Simulation summary

Compound & Space group & System & expt. & Method & Remark & Result \\
\hline
ordered In₀.₅Ga₀.₅Se & No. 160 & - & - & r²SCAN+rVV10 & - & volume 27.0 Å³ per atom \\
Ag1 Cu1 Ni4 Sn2 & No. 123 & shear strain of +1.5% between the [100] and [001] directions & - & PBE & - & density of states within about 0.2 eV of the Fermi level 0.596 states/eV per atom; energy relative to the unstrained cell 0.754 meV/atom; shear stress 1.183 GPa \\
Au1 Ga1 Li2 & No. 216 & at 10 gigapascals & - & MS2 & - & density of states within about 0.2 eV of the Fermi level 0.265 states/eV per atom; mean Fermi velocity 11.16 10⁵ m/s \\
Fe4 Ni2 Pd1 Pt1 & No. 25 & - & - & EAM (force field) & - & shear modulus (Hill average) 47.26 GPa; Young's modulus (Hill average) 128.7 GPa; Poisson's ratio (Hill average) 0.361; longitudinal speed of sound in a polycrystal 4.443 km/s; transverse speed of sound in a polycrystal 2.070 km/s; elastic Debye temperature 302.4 K \\
La1 Nb1 O6 Sr2 & No. 123 & - & - & r2SCAN & - & theoretical band gap 0.00 eV \\
Nb3 O8 W1 & No. 65 & at 9 gigapascals & - & PBEsol & - & density of states within about 0.4 eV of the Fermi level 0.444 states/eV per atom \\
Hf1 Mo1 Si1 & No. 62 & - & - & PBE & - & density of states within about 0.4 eV of the Fermi level 0.436 states/eV per atom \\
rock-salt SnAs & Fm-3m & - & - & r²SCAN+rVV10 & - & mean Fermi velocity 14.85 10⁵ m/s \\
N4 Sc3 Zr1 & No. 221 & - & - & PBEsol & - & density of states within about 0.2 eV of the Fermi level 0.144 states/eV per atom; shear modulus (Hill average) 177.7 GPa; Young's modulus (Hill average) 424.5 GPa; elastic constant C11 485.7 GPa; elastic constant C12 104.6 GPa; elastic constant C44 169.6 GPa \\
MnS2 & Fd-3m & no spin & MnS2 (Pa-3): band gap = 2.0 eV (approximate value quoted from Zhou et al.) & PBE & - & theoretical band gap 0.00 eV \\
Sn5Ge7 & P3 & - & - & PET-OMat-S (machine-learned potential) & - & formation energy 0.05 eV per atom \\
BaPbSn2O6 & P4/mmm & - & - & HSE06@PBE & - & theoretical band gap 2.90 eV \\
O6 Pb1 Sr1 Ti2 & No. 123 & - & Pb0.5Sr0.5TiO3 (alloy): optical gap = 3.55 eV (film) & GW (G0W0@PBE) & - & theoretical band gap 3.11 eV \\
O6 Pb2 Sn1 Ti1 & No. 160 & (0001) plane strained biaxially by +2% & - & PBE & - & volume 13.9 Å³ per atom \\
C1 Ge1 Si2 & No. 156 & at 12 gigapascals & - & LDA & - & density 4.557 g/cm³; mean distance to the nearest neighbour 2.048 Å; shortest distance from C to its first shell of neighbours 1.815 Å; longest distance from C to its first shell of neighbours 1.865 Å; change in volume -13.64 % \\
In1 Li1 O2 & No. 166 & - & - & GW (G0W0@PBE) & - & theoretical smallest direct gap 4.060 eV \\
As2 I2 Na3 Sb1 & No. 42 & - & - & PBEsol & without LO-TO splitting & highest zone-center phonon 262 cm⁻¹ \\
β-tin Ge & - & - & Ge (Fd-3m): volume = 22.63 Å³/atom (298 K, diffraction) & PBE & - & volume 19.3 Å³ per atom \\
NbSeTe & P3m1 & -1.2% biaxial strain in the (0001) plane & - & PBE+D3(BJ) & - & volume 22.6 Å³ per atom \\
Cd3Al2O6 & R3m & - & - & MACE-MPA-0 (machine-learned potential) & without LO-TO splitting & highest zone-center phonon 607 cm⁻¹ \\
Al1 Co1 & No. 166 & - & Al1 Co1 (B2, Pm-3m): density = 6.14 g/cm³ (from lattice parameters) & PBE & - & density 5.771 g/cm³; mean distance to the nearest neighbour 2.492 Å; lattice constant a 2.714 Å; lattice constant c 11.63 Å; shortest distance from Co to another atom 2.492 Å \\
Lu2Pd2Cd & P4/mbm & - & - & PBEsol & - & formation energy -0.76 eV per atom \\
ordered Sc₀.₇₅In₀.₂₅N & No. 221 & (001) plane strained biaxially by -2.4% & - & PBE & - & density 5.481 g/cm³; mean distance to the nearest neighbour 2.231 Å; shortest distance from Sc to its first shell of neighbours 2.231 Å; longest distance from Sc to its first shell of neighbours 2.326 Å; strain normal to the (001) plane 1.758 % \\
pyrochlore In₂Ge₂O₇ & - & - & - & GLLB-SC & - & electron effective mass 0.26 electron masses \\
Sb1 Se4 V1 & No. 187 & uniaxial strain ε = +0.5% along [11-20] & - & PBE+D3(BJ) & - & mean transverse strain -0.123 % \\
Hf1 S1 Se1 & - & ultrathin sheet, uniaxial Δa/a0 = +3.2%, with a the shortest lattice vector & - & PBE & - & electron affinity 4.91 eV \\
H8 Mg2 Sn1 Sr1 & No. 164 & - & - & PET-OMat-S (machine-learned potential) & without LO-TO splitting & highest zone-center phonon 1455 cm⁻¹ \\
2H-SiC & P63mc & started as wurtzite & SiC (6H, P63mc): static permittivity = 9.6 (298 K) & PBEsol & - & static dielectric constant 10.6 \\
Cd5 Pd5 Sr2 & No. 187 & (0001) plane strained biaxially by +2.4%, remaining dimensions unchanged & - & PBEsol & - & density of states within about 0.4 eV of the Fermi level 0.425 states/eV per atom; energy relative to the unstrained cell 12.37 meV/atom; mean in-plane stress, positive in tension 3.625 GPa \\
TaGe & P63/mmc & - & - & PBEsol & - & density of states within about 0.2 eV of the Fermi level 0.802 states/eV per atom; mean Fermi velocity 4.056 10⁵ m/s \\
Au3 Cs1 Se2 & No. 164 & (10-10) plane strained biaxially by -2.25%, remaining dimensions unchanged & - & PBEsol & - & energy relative to the unstrained cell 3.196 meV/atom; mean in-plane stress, positive in tension -0.839 GPa \\
Ir1 Pd1 Pt2 Si4 & No. 6 & uniaxial strain ε = -1.5% along [001] & - & PBE & - & longest distance from Ir to its first shell of neighbours 2.934 Å; mean transverse strain 0.512 % \\